Simulation summary

r²SCAN+U+rVV10 predicts that γ-Fe2WO6 has a calculated Eg of 2.14 eV.
HSE06 gives Na2ZnH4 (space group Pmn2_1) a calculated Eg of 4.94 eV.
an optimally tuned hybrid with PBEsol's permittivity predicts that Li5PrO4 (space group I-4) (permittivity: PBEsol) (remark: 4f levels left out) has a calculated Eg of 4.99 eV.
HSE06 gives BiRhBr (space group P21/c) a calculated Eg of 0.00 eV.
PBE predicts that CsMn2F6 (space group Fd-3m) has a calculated Eg of 0.00 eV.
PBE0 predicts that calcium fluosilicate (space group R-3) has a calculated Eg of 10.51 eV.
r²SCAN+U gives Mn2V2O9 (space group Immm) a calculated Eg of 0.97 eV.
HSE06 gives BaLuAuSe3 (space group Cmcm) a calculated Eg of 1.99 eV.
r²SCAN+U predicts that K4Co2Ta2O11 (space group R-3m) has a calculated Eg of 1.40 eV.
r²SCAN predicts that Mg3OsH6 (space group Amm2) has a calculated Eg of 1.47 eV.
r²SCAN gives CuAuSe4 (space group P21/m) a calculated Eg of 0.10 eV. Experiment gives CuAuSe4 (P21/m) an optical gap of 0.52 eV (roughly, at room temperature, by diffuse reflectance).
HSE06 predicts that copper monobromide (space group Fddd) has a calculated Eg of 2.32 eV. Measurements on CuBr (cubic (Td), F-43m) find a band gap of 3.08 eV (single crystal, direct).
r²SCAN+U gives SrFe(SO4)2 (space group C2/m) a calculated Eg of 3.57 eV.
HSE06 predicts that CsMg4Bi3 (space group Cmcm) has a calculated Eg of 0.63 eV.
r²SCAN gives Cd3ZnTe2Se2 (space group Pc) a calculated Eg of 1.24 eV.
HSE06 gives CaSm2BeO5 (space group P212121) (remark: 4f levels left out) a calculated Eg of 5.67 eV.
HSE06 predicts that CdInAlTe4 (space group Pc) has a calculated Eg of 2.15 eV.
HSE06 gives Ti4MnBi2 (space group I4/mcm) a calculated Eg of 0.00 eV. Experimentally, it has a band gap of 0 eV (a metal, no gap).
HSE06 predicts that CsMo3O8 (space group P-3m1) has a calculated Eg of 1.84 eV.
r²SCAN predicts that CoRh (space group Pm-3m) has a calculated Eg of 0.00 eV.
HSE06 predicts that Ba3SnS4 (space group R3m) has a calculated Eg of 2.05 eV.
DD-RSH-CAM with spin-orbit coupling predicts that Mg3SbBr3 (space group Pm-3m) has a calculated Eg of 2.12 eV.
r²SCAN gives GdIr2Ga2 (space group P4/nmm) a calculated Eg of 0.00 eV.
HSE06 gives CsCuF6 (space group R-3) a calculated Eg of 2.87 eV.
HSE06 gives LuCuMgS3 (space group Cmcm) a calculated Eg of 2.23 eV.
HSE06 gives LiBaI3 (space group P2_1/m) a calculated Eg of 4.12 eV.
DD-r²SCANH with spin-orbit coupling gives SrGeTeO6 (space group P312) a calculated Eg of 6.85 eV.
HSE06 gives BiSb3Te6 (space group R3m) a calculated Eg of 0.54 eV. Experiment gives BiSb3Te6 (alloy, R-3m) a band gap of 0.17 eV (FTIR absorption edge).
HSE06 gives LuAgMgTe3 (space group R3m) a calculated Eg of 2.04 eV.
r²SCAN gives Cs2NiO3 (space group C2/c) a calculated Eg of 0.96 eV.
r²SCANh predicts that CaYH5 (space group P4/mmm) has a calculated Eg of 0.00 eV.
r²SCAN predicts that SrPdB2O5 (space group C2) has a calculated Eg of 2.00 eV.